Within PBE0, gallium incorporated on the indium sublattice in corundum-type diindium trioxide (R-3c) (1 out of 12) is found to have a theoretical widest gap near the Fermi level of 3.511 eV and a theoretical gap between filled and empty levels of 3.511 eV. Experiment gives undoped In2O3 (corundum (α), R-3c) an optical gap of 3.7 eV.
Within PBE+D3(BJ), F substituting for O in stishovite (SiO2) (P42/mnm) (1 in 16) is found to have a theoretical widest gap near the Fermi level of 4.061 eV and a theoretical gap between filled and empty levels of 0.000 eV. As measured, undoped SiO2 (P42/mnm) has an optical gap of 8.75 eV (single crystal, 290 K, optical absorption threshold).
Within DFT (PBEsol), a neutral Cu interstitial in rock-salt RbH (Fm-3m) (32-atom cell) is found to have a theoretical widest gap near the Fermi level of 1.725 eV and a theoretical gap between filled and empty levels of 0.000 eV. As measured, undoped RbH (Fm-3m) has an optical gap of 4.91 eV (at an unstated temperature, by optical transmission).
Cl substituting for S in Mo2SSe3 (P3m1) (1 in 4) was studied in r2SCAN+D3(BJ), where its theoretical widest gap near the Fermi level equals 0.617 eV and its theoretical gap between filled and empty levels equals 0.000 eV.
Within HSE06@PBE, neutral antisite aluminum on the gallium sublattice (site 1 of 6) in AlAs7Ga6 (Cm) (supercell of 42 atoms) is found to have a theoretical widest gap near the Fermi level of 1.430 eV and a theoretical gap between filled and empty levels of 1.430 eV.
A neutral Y-on-Al antisite in LaYAl2O6 (R32) (40-atom cell) was studied in HSE06@PBE (remark: doubtful), where its theoretical widest gap near the Fermi level equals 7.000 eV and its theoretical gap between filled and empty levels equals 7.000 eV.
Within HSE06@PBE, O10SbTa3 (Pm) is found to have a theoretical widest gap near the Fermi level of 2.635 eV and a theoretical gap between filled and empty levels of 2.635 eV.
Arsenic incorporated on the sulfur sublattice in Cs2Na2STe (P4mm) (1 out of 4) was studied in PBE+D3, where its theoretical widest gap near the Fermi level equals 1.272 eV and its theoretical gap between filled and empty levels equals 0.091 eV.
A neutral O vacancy (site 3 of 4) in Mg5Cd2O7 (C2/m) (42-atom cell) was studied in DFT (r2SCAN), where its theoretical widest gap near the Fermi level equals 2.111 eV and its theoretical gap between filled and empty levels equals 2.111 eV.
Within DFT (PBEsol), CsRbSe4Te (Cm) is found to have a theoretical widest gap near the Fermi level of 0.788 eV and a theoretical gap between filled and empty levels of 0.788 eV.
ordered AlAs0.5Sb0.5 (F-43m) was studied in PW91, where its theoretical widest gap near the Fermi level equals 0.497 eV and its theoretical gap between filled and empty levels equals 0.497 eV.
CdMgW2O8 (P2) was studied in HSE06@PBE, where its theoretical widest gap near the Fermi level equals 4.852 eV and its theoretical gap between filled and empty levels equals 4.852 eV.